First-principles data

With r2SCAN+D3(BJ), we obtain for SrTa2O6 (strontium metatantalate) in P-31m a mean electronic dielectric constant ε∞ of 3.766, a long-wavelength refractive index n∞ averaged over polarisation directions of 1.941 and an optical anisotropy Δn (ne − no) of -0.300.
Calculations on Cd2GeSe4 in I-4 with HLE17 yield an average electron effective mass of 0.21 m₀.
With PBEsol, we obtain for SrNb2O6 (strontium metaniobate) in C2/m an enthalpy of formation of -2.96 eV/atom.
With PBEsol, we obtain for RbBrCl2 in R-3m a hole eff. mass (directional harmonic avg.) of 1.819 m₀, a G_VRH of 5.96 GPa, an aggregate Young's modulus Y (VRH) of 15.52 GPa, a C11 of 21.51 GPa and a C12 of 10.66 GPa.
With HSE06, we obtain for In2B2PAs3 in Cm a calculated band gap Eg of 0.46 eV.
Measurements on NiSi (Pnma) find a highest zone-centre phonon of 398 cm⁻¹ (film, Raman scattering at room temperature). Calculations on NiSi in Pmmn (+4.5% shear strain between [010] and [100]) with PET-MAD-S 1.6 (machine-learned potential) (remark: without LO-TO splitting) yield a top zone-centre optical mode of 428 cm^-1.
Calculations on Rh2SrGe2 in I4/mmm with LAK yield a density of states N(E) averaged over approximately EF ± 0.2 eV of 0.293 states/eV per atom.
With r²SCAN, we obtain for LiAu (lithium auride) in P4/nmm (SL with (m, n) = (4, 4)) a density ρ of 9.572 g/cm³, an average nearest-neighbor distance of 2.657 Å, an a-axis length of 3.414 Å, a lattice parameter c of 12.14 Å, an average bond length from Li to its 8 closest atoms of 2.862 Å and an average bond length from Au to its 8 closest atoms of 2.791 Å.
With WC, we obtain for TiGe2O6 in P-31m an average electron effective mass of 1.08 m₀.
Calculations on Sn2YMg in P4/mmm with PBEsol yield a density of states N(E) averaged over approximately EF ± 0.2 eV of 0.468 states/eV per atom, a mean Fermi speed of 6.899 10⁵ m/s, a G_VRH of 26.37 GPa, an aggregate Young's modulus Y (VRH) of 69.20 GPa, a C11 of 81.29 GPa and a C12 of 52.25 GPa.
With HISS, we obtain for ordered CdS0.75Se0.25 in Cm a calculated band gap Eg of 2.30 eV.
Calculations on Ga2SiSe in I-42d (ε_biax = +1% in the (100) plane) with PBEsol+D3 yield an average volume per atom of 23.3 A^3/atom.
As measured, ScTe (P63/mmc) has a = 4.097, c = 13.602 Å (293 K, diffraction). As measured, ScTe (hexagonal, P63/mmc) has a density of 5.65 g/cm³ (298 K). Calculations on ScTe (scandium monotelluride) in P6_3/mmc with r²SCAN yield an a-axis length of 4.131 Å, a lattice parameter c of 13.75 Å, a density ρ of 5.640 g/cm³, an average nearest-neighbor distance of 2.919 Å, a shortest Sc–neighbor distance in the first coordination shell of 2.898 Å and a maximum first-shell bond length around scandium of 2.983 Å.
With PBEsol+SOC, we obtain for NiCeGe3 in Fmm2 a net spin moment of 0.12 μB per atom.
Calculations on AlB2N2P in I-4m2 with PBEsol (remark: doubtful) yield a static relative permittivity of 11.3.
With r²SCAN, we obtain for ordered Ba0.5Sr0.5MgSe0.5S1.5 in Pmm2 a density ρ of 3.691 g/cm³, an average nearest-neighbor distance of 2.662 Å, an a-axis length of 4.172 Å, a b-axis lattice constant of 5.066 Å, a lattice parameter c of 9.551 Å and an average bond length from Ba to its 7 closest atoms of 3.267 Å.